| compound | space group | system | functional | remark | result | experiment |
|---|---|---|---|---|---|---|
| As1 B2 In2 P3 | No. 6 | Zn_{In} center (next to 1 As and 3 P), 1 in every 8 substituted | PBEsol | - | substitutional energy -0.85 eV | - |
| Nb1 O8 V3 | No. 65 | O_{i}^0 center, simulation box of 24 atoms | r2SCAN | - | electronic density of states near the Fermi level (within about 0.4 eV) 0.196 states/eV per atom; spin polarization near EF 95.93 %; net spin magnetisation per cell 6 μB; maximum local spin moment 1.258 μB | - |
| rocksalt AgCl | No. 225 | (001) slab, thickness t = 5.4 Å | PBEsol | - | mean nearest-neighbor separation 2.660 Å; slab thickness between the outermost nuclei 3.005 Å; minimum nearest-neighbour distance 2.660 Å | - |
| Ag1 Cr1 S2 | No. 160 | - | r2SCAN | - | net magnetization 0.75 μ_B/atom | - |
| ZrNbC2 | R-3m | - | r2SCAN | - | electronic density of states near the Fermi level (within about 0.4 eV) 0.297 states/eV per atom | - |
| Sc3AlIn2N6 | C2/m | - | optB88-vdW | doubtful: it includes the strain energy of another functional's geometry | ΔH_mix relative to ScInN2 (C2/m) and ScAlN2 (C2/m) 47.51 meV per atom | - |
| Co1 Cu5 Pt1 | No. 8 | - | PBEsol | - | volume per atom 11.9 Å³ per atom | - |
| alpha-WSi2 | - | (110) slab, thickness t = 11.3 Å | PBE | - | work function φ 4.29 eV | WSi2 (I4/mmm): work function = 4.7 eV (approximate mid-value of reported values) |
| La3YSc4O12 | Pm | - | SevenNet-0 (machine-learned potential) | - | volume per atom 13.3 Å³ per atom | - |
| Fe1 Nb1 Sb1 | No. 216 | - | PBE | - | heat of formation -0.35 eV/atom | - |
| Mg1 O3 Sn1 | No. 155 | - | PBE | - | relative permittivity εr (electronic contribution, averaged over directions) 4.020; polarization-averaged long-wavelength refractive index 2.005; refractive index difference ne − no 0.020 | - |
| K8 O12 Si3 Sn1 | No. 6 | - | r2SCAN | doubtful | electron band mass 0.52 m_e | - |
| Fe2 Ni3 | - | (001)-oriented film, ≈13-Å-thick layer, film plane {110} in the underlying cubic frame, outermost Ni exchanged for Co | AM05 | - | work function φ 3.93 eV | - |
| 1T-TiTe2 | No. 164 | two-dimensional crystal, 1 layer thick | r2SCAN+D3(BJ)-ATM | - | work function φ 4.95 eV | TiTe2 (1T-CdI2 type, P-3m1): work function = 5.5 eV ((001) face, very-low-energy electron diffraction) |
| Au1 Ge1 Sc1 | No. 216 | - | optB88-vdW | doubtful: it includes the strain energy of another functional's geometry | heat of formation -0.69 eV/atom | - |
| Cs2TiCl6 | Fm-3m | (111) surface, 17.6 Å film | PBEsol | - | E_surf 0.07 J m⁻² | - |
| B2 VMn | - | (110) slab, thickness t = 8.0 Å | PBEsol | doubtful: it includes the strain energy of another functional's geometry | E_surf 3.46 J m⁻² | - |
| Hf3 N5 Zr2 | No. 12 | Ti_{Zr} center, 1 in every 6 substituted | PBEsol | - | electronic density of states near the Fermi level (within about 0.4 eV) 0.318 states/eV per atom | - |
| Si3 Ti3 V2 | No. 193 | W_{V} center, 1 in every 8 substituted | PET-OMat-S (machine-learned potential) | - | substitutional energy 0.56 eV | - |
| Ta3W3C5 | Cm | - | LAK | doubtful: it includes the strain energy of another functional's geometry | heat of formation -0.23 eV/atom | - |
| C2 Hf1 Si1 | No. 156 | In_{Si} center (site 3 of 3), 1 in every 9 substituted | PBEsol | - | a-axis length 3.316 Å; lattice constant c 16.68 Å; avg. dopant–NN distance (4 neighbors) 2.237 Å; ΔV_atom/V_atom 2.360 % | - |
| Ge1 Si1 | No. 6 | - | PBEsol | - | a-axis length 6.797 Å; b lattice parameter 3.934 Å; lattice constant c 6.798 Å | - |
| Mo3 S5 Se1 | - | two-dimensional crystal | AM05 | doubtful | electron affinity (EA) 4.29 eV | - |
| Al4 Au4 Ba1 Ta1 | No. 99 | Au_{Al}^0 center (site 2 of 3), simulation box of 30 atoms | vdW-DF-C09 | - | electronic density of states near the Fermi level (within about 0.4 eV) 0.496 states/eV per atom | - |